NbCrN [P4/nmm] was studied in HSE06 hybrid DFT, where its calculated band gap Eg equals 0.00 eV.
Within r2SCAN meta-GGA, Pt3InC [Pm-3m] is found to have an E_form of 0.20 eV per atom.
Ti3GeO8 [P-4m2] (on the lattice of Sn3GeO8) was studied in r2SCAN meta-GGA, where its average nearest-neighbour interatomic distance equals 1.982 Å and its average nearest-neighbor distance at the 6-coordinate Ti site equals 2.027 Å.
cubic perovskite BaMoO3 [Pm-3m] (-1% uniaxial strain along [001]) was studied in PBEsol+DMFT, where its largest screened d-shell local moment in the paramagnetic phase equals 0.576 Bohr magnetons, its largest instantaneous d-electron local moment equals 1.800 Bohr magnetons and its QP mass enhancement equals 1.587.
Cu3TaS2Te2 [Cmm2] (at 4 GPa) was studied in HSE12s, where its calculated band gap Eg equals 1.70 eV.
Within optB88-vdW, 3R-NbSe2 (+1% biaxial strain in the (0001) plane) is found to have a lowest zone-center optical phonon frequency (negative if imaginary) of 122.0 cm-1.
post-perovskite MgGeO3 [Cmcm] was studied in HSE06 hybrid DFT, where its atomic volume equals 9.1 Å³ per atom. Experiment gives MgGeO3 (C2/c) a volume of 10.88 Å³/atom (293 K, diffraction).
CaBi2S4 [Cmcm] was studied in HSE06 hybrid DFT, where its calculated smallest direct gap equals 1.716 eV.
rutile SnO2 (+3% shear strain between [001] and [110]) was studied in DFT (PBEsol), where its calculated smallest direct gap equals 0.911 eV. Experimentally, SnO2 (P42/mnm) has a band gap of 3.7 eV (n-type).
cubic ScN (+3% biaxial strain in the (110) plane) was studied in HSE06 hybrid DFT (remark: without LO-TO splitting), where its highest phonon wavenumber at q = 0 (without LO–TO splitting) equals 284 cm-1. In experiments on ScN (Fm-3m), the highest zone-centre phonon is 340.7 cm⁻¹ (film, spectroscopic ellipsometry).
Within HSE06 hybrid DFT, Pb3ZnSe2Te2 [Amm2] is found to have a calculated smallest direct gap of 1.090 eV.
Within DFT-LDA, Sc2HfCdC [P4/mmm] is found to have a calculated band gap Eg of 0.00 eV.